DFT results

1. KFe2As2 (101) surface [No. 139], 7.2 Å thick layer: PBE magnetization M 0.7 Bohr magnetons per atom
2. zinc-blende SiGe [F-43m], (110) surface, 7.8 Å film, hydrogen-capped: PBEsol VBM depth below vacuum 4.5 eV
3. Ta2W2Se7Te [No. 1], point defect Cl_Se (site 6 of 7), substituted fraction x = 1/14: LDA (remark: doubtful: it includes the strain energy of another functional's geometry) substitution energy -0.8 eV
4. zinc-blende indium(III) phosphide (110) surface [No. 216], 12.5 Å thick layer: HSE06@PBE EA 3.8 eV; vs expt.: electron affinity 4.38 eV (single crystal, (110) face, photoelectric threshold minus gap)
5. Fe, (110) film, about 14 Å thick, with Ru for the outermost Fe: PBEsol DOS near EF (about ±0.2 eV) 1.094 states/eV per atom, spin polarization around the Fermi energy 20.77 %, maximum local spin moment 2.313 μ_B
6. TaAl [No. 166], neutral point defect V_Ta, 32-atom host supercell, Ta-rich regime: revPBE (remark: doubtful: it includes the strain energy of another functional's geometry) E_f 2.0 eV
7. RuAl2 [P4/mmm], neutral Ru vacancy, 24-atom cell, Ru-rich: SevenNet-0 (machine-learned potential) E_f 1.6 eV
8. ZrTiSe2Te2 [No. 6], two-dimensional crystal, 2 layers thick: PBE+D3(BJ) (remark: doubtful) work function Φ 5.0 eV
9. Al6PN2As3 [No. 157], neutral point defect P_N, 36 atoms per supercell, pure elements as reference: r2SCAN E_f 0.6 eV
10. ordered Al0.25In0.75 [No. 139]: LDA cell volume per atom 22 A^3/atom
11. ordered Si0.25Ge0.75O2 [No. 156]: PBE (remark: doubtful: it includes the strain energy of another functional's geometry) formation energy referenced to the P63/mmc phases of SiO2 and GeO2 11.20 meV atom⁻¹
12. HgMgSeTe [No. 160]: PBEsol lattice constant a 4.437 angstrom, length of lattice vector c 21.45 angstrom
13. BiSbSe3 [No. 160]: PBE+D3(BJ) E_f -0.3 eV per atom
14. GaTiTaO6 [No. 102], neutral point defect Ga_Ti, 36 atoms per supercell, pure elements as reference: r2SCAN (remark: doubtful: it includes the strain energy of another functional's geometry) E_f 5.9 eV
15. B20 MnSi [P213]: SevenNet-0 (machine-learned potential) E_f -0.5 eV per atom; vs expt.: formation enthalpy -58.8 kJ/mol (298 K)
16. ThCl4 [I41/amd]: r2SCAN cell volume per atom 28 A^3/atom; vs expt.: volume 26.98 Å³/atom (diffraction)
17. GaAlPSb [R3m], neutral Sb vacancy, 28-atom cell: PBE DOS near EF (about ±0.4 eV) 0.160 states/eV per atom
18. TiTaSiGe [No. 8]: optB86b-vdW DOS near EF (about ±0.2 eV) 0.492 states/eV per atom, ⟨vF⟩ 4.466 10⁵ m/s
19. rock-salt LiCl [Fm-3m]: r2SCAN mean high-frequency relative permittivity 2.827, n∞ (orientational average) 1.681, birefringence n∥ − n⊥ relative to the optic axis 0.000; vs expt.: electronic permittivity 2.7 (NaCl type, infrared reflectivity oscillator fit), refractive index 1.662 (at 589 nm, 298 K)
20. BC2N [No. 17], neutral point defect N_i, 64-atom simulation cell, -0.8% equibiaxial strain parallel to (010): PBEsol net spin magnetization integrated over the cell 1 μ_B, maximum local spin moment 0.238 μ_B
21. InGaSSe [No. 156]: PBE+D3 mh* (harmonic average over directions) 0.247 m0
22. rock-salt LaSe [Fm-3m], neutral Se vacancy, 32-atom cell, Se-rich: PBE E_f 4.4 eV
23. Ga2Al3PSb4 [R3m]: PBEsol E_f -0.2 eV per atom
24. ε-gallium(II) telluride, two-dimensional crystal, 2 layers thick: PBE theoretical band gap 0.9 eV; vs expt.: GaTe (C2/m): band gap 1.67 eV (nanostructure, 4 layers, room-temperature photoluminescence peak)
25. chromium(III) oxide (Cr2O3) [No. 167], neutral point defect Cu_i, 40-atom host supercell: r2SCAN+rVV10 (remark: doubtful) net spin magnetization integrated over the cell 0.003 μ_B, maximum local spin moment 2.795 μ_B
26. CsRbLiInCl6 [F-43m], Ge substituting for In, 1 in 4: PBE theoretical largest energy gap near the Fermi level 1.522 eV, theoretical energy of the lowest unoccupied state relative to the highest occupied state 0.245 eV
27. Ru2Si (001) surface [No. 62], 14.8 Å thick layer: PBEsol DOS near EF (about ±0.2 eV) 0.835 states/eV per atom
28. SrScB4C4 [No. 83], point defect W_Sc, substituted fraction x = 1/4: PBE DOS near EF (about ±0.4 eV) 0.069 states/eV per atom
29. Cr3Ge [Pm-3n]: PBEsol DOS near EF (about ±0.4 eV) 0.741 states/eV per atom
30. PdTa2S2Se4 [No. 12], two-dimensional crystal, 2 layers thick: PBE+D3(BJ) cleavage energy Ecl 0.5 J m⁻²
31. zinc-blende GaN [F-43m], (110) surface, 8.0 Å film: PBE+D3(BJ) VBM depth below vacuum 5.7 eV; vs expt.: GaN (P63mc): ionisation energy 7.5 eV (p-type; sum of electron affinity and band gap)
32. chalcopyrite CuAlS2 [I-42d], (110) surface, 9.4 Å film: SCAN VBM depth below vacuum 5.7 eV